When K2NbO3F [I4mm] is calculated with r²SCAN, the E(VB) − E(VB−1) is 0.74 eV.
When Rb3Ca2NpS6 [C2/m] is calculated with r2SCAN+rVV10, the V_zz(Ca) is 1.05 ×10²¹ V/m², the asymmetry parameter of the electric field gradient at Ca is 0.16, the magnitude of the Ca quadrupole coupling constant is 1.03 MHz and the max. NQR freq. (Ca) is 0.221 MHz.
We ran r²SCAN on CaHf2Zr3N6 [C2/m] and found that its density of states at the Fermi level is 0.21 per eV per atom.
We ran r2SCAN+rVV10 on Cs2RbO [C2/m] and found that its heat of formation is -0.9 eV atom⁻¹.
We ran r2SCAN + SOC on C13H11ClN2OPt [P-1] and found that its SOC-induced valence-band spin splitting is 0.00 meV, its k-linear spin-splitting coefficient of the valence band is 0.00 eV Å, its conduction-band spin splitting is 0.00 meV and its conduction-band spin-splitting constant α is 0.00 eV Å.
When Sr2HfIrO6 [C2/m] is calculated with r²SCAN, the logarithmic derivative of the magnetic moment with respect to volume is 0.14 and the hydrostatic bulk modulus is 183 GPa.
When Sr3EuN2I2 [P3m1] is calculated with r2SCAN+rVV10 shifted to the HSE06 gap, the theoretical onset energy in excess of the band gap E_g is 0.06 eV, the photon energy at which the direct absorption coefficient reaches 10 μm⁻¹ is 1.65 eV, the direct absorption coefficient at 589 nm is 9.4 per μm and the ideal solar cell efficiency for a 0.5 μm thick absorber with direct absorption only is 28.6 %.
When TiAuIn [P6_3/mmc] is calculated with r²SCAN, the mean atomic volume is 18 A^3/atom.
When Na6NiBr6Cl2 [Fm-3m] is calculated with r2SCAN+U+rVV10, the mean-field ordering temperature is 3.3 K, the Curie–Weiss temperature is -10 K and the total magnon bandwidth W_mag is 1.7 meV.
We ran r²SCAN on MgPd4Pt4 [I4/mmm] and found that its unscreened plasma frequency is 5.54 eV, its root mean square (RMS) electron velocity on the Fermi surface is 4.11 ×10⁵ m/s, its ρλ is 7.89 ×10⁻¹⁶ Ω m², its minimum plasma frequency is 5.31 eV, its Drude plasma energy (maximum over directions) is 5.97 eV and its ρλ along the most favorable axis is 7.02 ×10⁻¹⁶ Ω m².
When Mg3Ag2Ga4Al2 [P-3m1] is calculated with r²SCAN, the modulus of rigidity is 30.0 GPa, the E is 78.6 GPa, the lateral contraction ratio ν is 0.31, the D_calc is 5.00 g/cm3, the hydrostatic bulk modulus is 68.3 GPa and the elastic anisotropy (universal index) is 0.49.
When Sr2Au6Si3 [P-62m] is calculated with r²SCAN, the bulk modulus is 83 GPa.
We ran r²SCAN on Ca3SiO [Pnma] and found that its mean Bader atomic volume of calcium is 14.1 Å³, its mean Bader atomic volume of silicon is 46.3 Å³ and its mean Bader atomic volume of oxygen is 15.2 Å³.
We ran r2SCAN+rVV10 on SrEuAuBi [F-43m] and found that its heat of formation is -1.0 eV atom⁻¹.
When ordered RbBr0.5Cl0.5 [R-3m] is calculated with HSE06, the theoretical minimum direct band gap is 5.71 eV, the theoretical band gap including spin-orbit coupling is 5.55 eV and the theoretical minimum vertical band gap in the presence of SOC is 5.55 eV.
We ran r2SCAN shifted to the HSE06 gap on Sr3OS2 [P-3m1] and found that its photon energy at which the direct absorption coefficient reaches 1 μm⁻¹ is 3.96 eV, its theoretical onset energy in excess of the band gap E_g is 0.49 eV, its photon energy at which the direct absorption coefficient reaches 10 μm⁻¹ is 4.21 eV, its direct absorption coefficient at 589 nm is 0.00 per μm and its ideal solar cell efficiency for a 0.5 μm thick absorber with direct absorption only is 0.0 %.
When Hf4Zn [I4/mmm] is calculated with r²SCAN, the unscreened plasma frequency is 3.81 eV, the root mean square (RMS) electron velocity on the Fermi surface is 3.36 ×10⁵ m/s, the ρλ is 12.8 ×10⁻¹⁶ Ω m², the minimum plasma frequency is 2.49 eV, the Drude plasma energy (maximum over directions) is 4.32 eV and the ρλ along the most favorable axis is 10.3 ×10⁻¹⁶ Ω m².
We ran r²SCAN on SrRhV2O8 [P-3m1] and found that its density of states at the Fermi level is 0.36 per eV per atom.
We ran r2SCAN+rVV10 on K2SnBi [Pbcm] and found that its mean Bader charge on potassium atoms is 0.74 e, its mean Bader charge on tin atoms is -0.37 e and its mean Bader charge on bismuth atoms is -1.10 e.
When BaLaAuTe2Se [Cmcm] is calculated with r2SCAN+rVV10, the density-of-states mass of conduction electrons is 0.84 m_0, the electron effective density of states (Nc) at 300 K is 1.9e+19 cm^-3, the energy difference between the first and second conduction bands is 0.04 eV, the valence-band hole effective mass is 0.50 m_0, the hole density-of-states effective mass is 0.57 m_0 and the effective density of states in the valence band at 300 K is 1.1e+19 cm^-3.
We ran HSE06 on MnAlGe [Amm2] and found that its theoretical VBM–CBM gap is 0.0 eV. In experiments on MnAlGe (P4/nmm), the band gap is 0 eV (metallic, no gap).
When Ta6C3N [R3] is calculated with r²SCAN, the unscreened plasma frequency is 3.25 eV, the root mean square (RMS) electron velocity on the Fermi surface is 3.35 ×10⁵ m/s, the ρλ is 16.8 ×10⁻¹⁶ Ω m², the minimum plasma frequency is 3.19 eV, the Drude plasma energy (maximum over directions) is 3.38 eV and the ρλ along the most favorable axis is 15.3 ×10⁻¹⁶ Ω m².
When LiTlMoF6 [C2] is calculated with r2SCAN+U, the electron effective mass m_e* at 4° to [101] is 4.8 m_0.
When RbLiCu2(SO4)2(OH)·H2O [Cm] is calculated with r²SCAN, the density-of-states mass of conduction electrons is 9.7 m_0, the electron effective density of states (Nc) at 300 K is 7.6e+20 cm^-3, the energy distance to the next-lowest conduction band with the same spin orientation is 2.30 eV, the energy separation to the opposite-spin conduction band minimum is 2.33 eV, the valence-band hole effective mass is 43 m_0 and the hole density-of-states effective mass is 10 m_0.
When Ti2GaC MAX phase [P63/mmc] is calculated with r²SCAN, the Ti 3d electron count per atom (filled states) is 2.8, the centroid of the occupied Ti 3d PDOS (E_F = 0) is -2.27 eV, the Ga 4s electron count per atom (filled states) is 1.2, the centroid of the occupied Ga 4s PDOS (E_F = 0) is -5.82 eV, the Ga 4p electron count per atom (filled states) is 2.3 and the centroid of the occupied Ga 4p PDOS (E_F = 0) is -2.44 eV.
When CuCdF4 [I4/mcm] is calculated with r²SCAN, the magnetic moment per atom is 0.0 Bohr magnetons per atom.
When C12H9Cl2CuN3S [Cc] is calculated with r2SCAN+rVV10 shifted to the HSE06 gap, the theoretical onset energy in excess of the band gap E_g is 0.08 eV, the photon energy at which the direct absorption coefficient reaches 10 μm⁻¹ is 2.23 eV, the direct absorption coefficient at 589 nm is 6.6 per μm and the ideal solar cell efficiency for a 0.5 μm thick absorber with direct absorption only is 15.6 %.
We ran r²SCAN on Pb6In10S21 [C2/m] and found that its nearest-neighbour In–S distance is 2.53 angstrom and its nearest-neighbour Pb–S distance is 2.78 angstrom.
When CrPd14Ge [P4/mmm] is calculated with r²SCAN, the mean Bader atomic volume of chromium is 10.5 Å³, the mean Bader atomic volume of palladium is 15.2 Å³ and the mean Bader atomic volume of germanium is 13.2 Å³.
When V5W4Rh [P4/mmm] is calculated with r²SCAN, the V 3d electron count per atom (filled states) is 3.9, the centroid of the occupied V 3d PDOS (E_F = 0) is -1.95 eV, the W 5d electron count per atom (filled states) is 5.1, the centroid of the occupied W 5d PDOS (E_F = 0) is -2.39 eV, the Rh 4d electron count per atom (filled states) is 8.3 and the centroid of the occupied Rh 4d PDOS (E_F = 0) is -3.64 eV.
When C12H12BiI3N2 [P-1] is calculated with HSE06, the theoretical minimum direct band gap is 3.30 eV, the theoretical band gap including spin-orbit coupling is 2.72 eV and the theoretical minimum vertical band gap in the presence of SOC is 2.78 eV.
When Ca2Rh2Ge [C2/c] is calculated with r²SCAN, the nearest-neighbour Rh–Ge distance is 2.46 angstrom and the nearest-neighbour Ca–Rh distance is 2.98 angstrom.